formula & space group & case & theory & remark & result & experiment \\
\hline
orthorhombic ordered Cs$_{0.25}$Rb$_{0.25}$Li$_{0.5}$Cl & Amm2 & - & HSE06 & - & formation energy -2.02 eV per atom & - \\
rhombohedral Ag$_{3}$SeF & R3 & - & SevenNet-0 (machine-learned potential) & - & B$_{0}$ 36 GPa & - \\
tetragonal K₂O₄RbRe & I4̄, tetragonal & under an applied pressure of 5 GPa & r²SCAN & - & a 6.203 Å; c lattice constant 7.108 Å; mass per unit volume 5.026 g/cm³; average nearest-neighbor distance 2.129 Å; distance from potassium to the closest atom in its first coordination shell 2.609 Å; distance from potassium to the furthest atom in its first coordination sphere 2.618 Å & - \\
Pd5AuAg2 & P2/m & - & OFR2 & - & near-Fermi-level density of states (DOS, window half-width ≈ 0.2 eV) 1.070 states/eV per atom & - \\
orthorhombic InGaS$_{2}$Se & Cmc2$_{1}$ & - & rVV10 & - & hole effective mass (harmonic mean over directions) 0.734 m0; shear modulus (VRH average) 18.77 GPa; E$_{VRH}$ 48.36 GPa; Poisson's ratio (Hill) 0.288 & - \\
trigonal VInSbF$_{6}$ & P3 & - & HSE06 & doubtful: it relaxed to a cell whose proportions differ from the given one's by over 8% & lowest optical-branch frequency at the BZ center (negative for an imaginary mode) 69.82 cm-1 & - \\
CaLuZn4 & F-43m & - & r²SCAN & - & electron-phonon mass enhancement parameter λ 0.369; electronic MFP λ$_{e}$ (T = 300 K) 8.047 nm & - \\
rhombohedral Zr$_{3}$C$_{2}$ & R-3c & - & PET-OMAD-S (machine-learned potential) & - & shear modulus (VRH average) 80.44 GPa; E$_{VRH}$ 207.2 GPa; elastic modulus C$_{11}$ 266.9 GPa; elastic modulus C$_{12}$ 128.0 GPa; elastic modulus C$_{13}$ 93.42 GPa; elastic modulus C$_{33}$ 300.4 GPa & - \\
orthorhombic V$_{4}$WOs & Cmmm & - & HSE06 & - & lowest optical-branch frequency at the BZ center (negative for an imaginary mode) 159.5 cm-1 & - \\
hexagonal FeGe & - & +3% biaxial (10-10) strain at constant perpendicular cell length & LAK & - & net spin moment 1.26 μB per atom & unstrained FeGe (B20, P213): saturation moment per atom = 0.5 μB (bulk, field-saturated helimagnet) \\
trigonal CaCdO$_{2}$ & P3$_{1}$21 & - & HSE06 & - & B$_{0}$ 94 GPa & - \\
cubic LiZrCu$_{4}$ & F-43m & - & LDA & - & near-Fermi-level density of states (DOS, window half-width ≈ 0.2 eV) 0.593 states/eV per atom & - \\
Ta3AsP2 & P-6m2 & - & PBEsol & - & formation energy -0.89 eV per atom & - \\
rhombohedral Ba$_{2}$LaTaO$_{6}$ & R-3 & - & r²SCAN & - & lowest optical-branch frequency at the BZ center (negative for an imaginary mode) 32.31 cm-1 & - \\
orthorhombic SiO$_{2}$ & C222$_{1}$ & - & r²SCAN & - & a 4.933 Å; lattice constant b 8.820 Å; c lattice constant 8.209 Å; mass per unit volume 2.235 g/cm³; average nearest-neighbor distance 1.607 Å & a = 5.034, b = 8.755, c = 8.212 Å (diffraction, on the paper's own axes), density = 2.26 g/cm³ (α-tridymite, natural mineral) \\
CaBeSbH & P3m1 & - & PET-OMat-S (machine-learned potential) & - & shear modulus (VRH average) 35.59 GPa; E$_{VRH}$ 87.30 GPa; elastic modulus C$_{11}$ 116.9 GPa; elastic modulus C$_{12}$ 35.22 GPa; elastic modulus C$_{13}$ 25.18 GPa; elastic modulus C$_{33}$ 82.81 GPa & - \\